Simulation summary

Ag2 K1 P1 S4 [I-42m], (100) plane strained biaxially by +3%, remaining dimensions unchanged by GLLB-SC => directionally averaged hole effective mass (harmonic mean) 0.671 m0
cubic elpasolite Rb2KVF6, [111] axis strained by -3.6%, remaining dimensions unchanged by WC => density of states within about 0.2 eV of the Fermi energy 0.750 states/eV per atom, spin polarization near the Fermi level 100 %, maximum site-projected spin moment 1.484 μ_B
TlCaCl3 [Pm-3m] by MACE-MPA-0 (machine-learned potential) => VRH shear modulus G 10.89 GPa, Young's modulus (Voigt–Reuss–Hill average) 28.37 GPa, C11 51.94 GPa, C12 9.86 GPa, C44 6.78 GPa, νH 0.302
Hf1 O8 Ti3 [C2/m] by PBE => average volume per atom 11 A^3/atom
As3 Ga1 In2 [Imm2] by MACE-MPA-0 (machine-learned potential) => average volume per atom 28 A^3/atom
KCuBrI [R3m], at 1.5 GPa by PBEsol => directionally averaged hole effective mass (harmonic mean) 0.914 m0
Mg1 O2 Zn1 [Pmn21], P = 10 GPa by r2SCAN+rVV10 => average volume per atom 11 A^3/atom
Hf1 Se5 W1 [I4mm] by PBE => density of states within about 0.2 eV of the Fermi energy 0.587 states/eV per atom
PdAuAgBi [R-3m], at 5 GPa by PBE => lattice constant a 4.738 Å, length of lattice vector c 23.36 Å, D_calc 13.60 g/cm³, mean NN distance 2.893 Å, shortest center-to-vertex distance in the Bi coordination polyhedron 2.893 Å, maximum first-shell Bi–neighbour separation r_max 2.925 Å
Mo7 Ti1 [P2/m] by PET-OMAD-S (machine-learned potential) (remark: without LO-TO splitting) => highest phonon wavenumber at q = 0 (without LO–TO splitting) 275 cm^-1
NiAs-type NbS [P63/mmc] by SCAN => density of states within about 0.2 eV of the Fermi energy 0.651 states/eV per atom, mean carrier speed at the Fermi energy 5.348 10⁵ m/s
Ag1 O1 [P42/mmc], (001)-plane biaxial strain: -0.8% by r2SCAN => density of states within about 0.2 eV of the Fermi energy 0.447 states/eV per atom, mean carrier speed at the Fermi energy 3.508 10⁵ m/s, strain energy 0.785 meV/atom, mean in-plane normal stress in the tension-positive convention -0.855 GPa
Au1 Ni2 Pt1 Si2 [P3m1] by LDA => D_calc 11.63 g/cm³, mean NN distance 2.305 Å, lattice constant a 3.837 Å, length of lattice vector c 6.334 Å, mean distance d_avg of the 10 nearest atoms from the Au site 2.708 Å
Cd1 O3 Sn1 [R3c] by PBEsol => calculated smallest valence-to-conduction band gap at the same k-point 0.716 eV; vs measured: Cd1 O3 Sn1 (Pnma): band gap 3.0 eV (powder)
Co1 Ir1 Ru1 Ta1 [Pmmm], (100)-plane biaxial strain: -1% by r2SCAN => lattice constant a 3.806 Å, lattice parameter b 3.765 Å, length of lattice vector c 3.818 Å, D_calc 16.18 g/cm³, mean NN distance 2.677 Å, shortest center-to-vertex distance in the Ir coordination polyhedron 2.677 Å
Al1 B3 N3 P1 [Pmm2], P = 1.5 GPa by PBEsol+D3 => calculated band gap 1.2 eV